Calculated properties

According to optPBE-vdW, Ta5Ir4Pd (P4/mmm) has a density of states within about 0.2 eV of the Fermi energy of 0.761 states/eV per atom.

At the vdW-DF level, CoPd (Pmma, No. 51) (-3% biaxial strain in the (001) plane) shows a density of states within about 0.2 eV of the Fermi energy of 1.008 states/eV per atom, a ⟨vF⟩ of 2.838 10⁵ m/s, a near-EF spin polarization of -75.77 % and a largest on-site spin moment of 1.840 μ_B. Measurements on unstrained Co0.5Pd0.5 (alloy, Fm-3m) find an ordered moment of 1.97 μB (for Co, magnetic diffuse neutron scattering).

At the LDA level, V₂WNb₂ (R3̄m, No. 166) shows a density of states within about 0.2 eV of the Fermi energy of 1.283 states/eV per atom.

At the TPSS level, Sc₃Co₄Hg (R3̄m, No. 166) shows a density of states within about 0.2 eV of the Fermi energy of 0.559 states/eV per atom.

At the GGA-PBEsol level, In₃BP₄ (R3̄m, No. 166) (at 6 GPa) shows a density of states within about 0.2 eV of the Fermi energy of 0.396 states/eV per atom.

According to LDA, CaLaCo₄As₄ (P4/mmm, No. 123) has a density of states within about 0.2 eV of the Fermi energy of 0.669 states/eV per atom, a near-EF spin polarization of -1.41 % and a largest on-site spin moment of 0.716 μ_B.

At the rSCAN level, Au₂InSb₂ (P6₃/mmc, No. 194) (remark: doubtful) shows a density of states within about 0.2 eV of the Fermi energy of 0.350 states/eV per atom.

At the r²SCAN level, Ca2MgHgAs4 (I-4m2) shows a density of states within about 0.2 eV of the Fermi energy of 0.145 states/eV per atom.